DFT results

compound & space group & system & method & remark & theoretical band-gap energy [eV] & experiment \\
\hline
(110)-oriented MgHfN2 surface & No. 122 & 3.4 Å thick film & HSE06@PBE & - & 2.36 & - \\
Sc2PtZn & - & thin film exposing the (110) face, ≈9-Å-thick layer & PW91 & - & 0.00 & - \\
Sc2InAlN4 & No. 47 & - & GW (G₀W₀@PBE) & - & 1.72 & - \\
alpha-CsReO4 & I41/amd & (001) surface, 11.0 Å film & HSE06@PBE & - & 5.88 & - \\
SnSSe & - & sheet & HSE06@PBE & - & 1.61 & - \\
Si6Sn5Ge & P31m & - & r2SCAN meta-GGA & - & 0.34 & - \\
Zn3CdTe4 & No. 215 & - & DFT-LDA & - & 1.12 & - \\
orthorhombic tridymite (SiO2) & No. 20 & (110) surface, 4.4 Å thick film & HSE06@PBE & - & 7.23 & bulk SiO2 (quartz, P3121): band gap = 9.0 eV (approximate) \\
(110)-oriented InAlN2 surface & No. 122 & 8.3 Å thick film & HSE06@PBE & - & 1.99 & Al0.5In0.5N (alloy, wurtzite, P63mc): optical gap = 2.56 eV (film, sputtered on sapphire, degenerate n-type 10^20-10^21 cm-3, Burstein-Moss shifted) \\
(11-20)-oriented Ge3Si surface & No. 156 & 8.0 Å thick hydrogen-passivated film & HSE06 hybrid DFT & - & 2.06 & - \\
stannite Cu2CdSnS4 & No. 121 & - & HSE06 hybrid DFT & - & 0.93 & optical gap = 1.37 eV \\
(110)-oriented fluorite-type CoSi2 surface & - & 5.6 Å thick film & DFT (PBE) & - & 0.00 & - \\
La2ScAlO6 & No. 148 & - & PBE0 & - & 6.99 & - \\
(010)-oriented Ge2NPO surface & No. 9 & 9.3 Å thick film & HSE06@PBE & - & 2.13 & - \\
Be4Se3S & No. 215 & - & DFT (PBE) & - & 2.60 & - \\
(11-20)-oriented SnGe2SSe2 surface & No. 156 & 4.0 Å thick film & HSE03 & - & 1.42 & - \\
In2AlAs3 & No. 156 & - & HSE06@PBE & - & 0.90 & - \\
LaLuO3 & P3m1 & (11-20) surface, 7.5 Å film & DFT (PBE) & - & 2.80 & LaLuO3 (Pnma): optical gap = 5.6 eV (at an unstated temperature, on a single crystal) \\
(010)-oriented TaNbBi2 surface & No. 44 & 7.8 Å thick film & HSE06 hybrid DFT & doubtful: the step to a band edge, which was taken from another method's bands, may not hold here & 0.00 & - \\
AlBN2 & No. 115 & - & PBE0@PBE & - & 5.07 & - \\
SnPbGe2Bi4Te10 & No. 1 & - & HSE06@PBE & - & 0.37 & - \\
InGaZnO4 & No. 8 & - & PBE+D3(BJ) & - & 1.19 & InGaZnO4 (R-3m): band gap = 3.5 eV (single crystal) \\
(001)-oriented YNbO4 surface & No. 13 & 10.6 Å thick film & HSE06@PBE & - & 5.55 & bulk YNbO4 (C2/c): optical gap = 4.4 eV (luminescence excitation spectrum) \\
(0001)-oriented InGaO3 surface & No. 148 & 14.1 Å thick film & HSE06@PBE & - & 3.30 & bulk InGaO3 (β-Ga2O3 type, C2/m): band gap = 3.3 eV (approximate) \\
(100)-oriented Fe2GaAs surface & No. 4 & 4.5 Å thick film & DFT-LDA & doubtful & 0.00 & - \\
(001)-oriented fcc La surface & No. 225 & 7.7 Å thick film & WC+SOC & - & 0.00 & bulk La (Fm-3m): band gap = 0 eV (a metal, no gap) \\
(11-20)-oriented Al2AsP surface & No. 156 & 5.9 Å thick film & DFT (PBE) & - & 1.10 & - \\
MgZnO2 & No. 160 & - & DFT (PBE) & - & 1.62 & MgZnO2 (alloy, P63mc): band gap = 4.5 eV (film) \\
(010)-oriented TiIrO4 surface & No. 65 & 12.9 Å thick film & DFT-LDA & - & 0.00 & - \\
(10-10)-oriented YPtGa surface & No. 189 & 18.9 Å thick film & DFT (PBEsol) & - & 0.00 & - \\
Sb2STe2 & No. 160 & - & PBE0@PBE & - & 1.09 & - \\
(11-20)-oriented Al2NP surface & No. 156 & 3.5 Å thick film & HSE06 hybrid DFT & - & 3.67 & - \\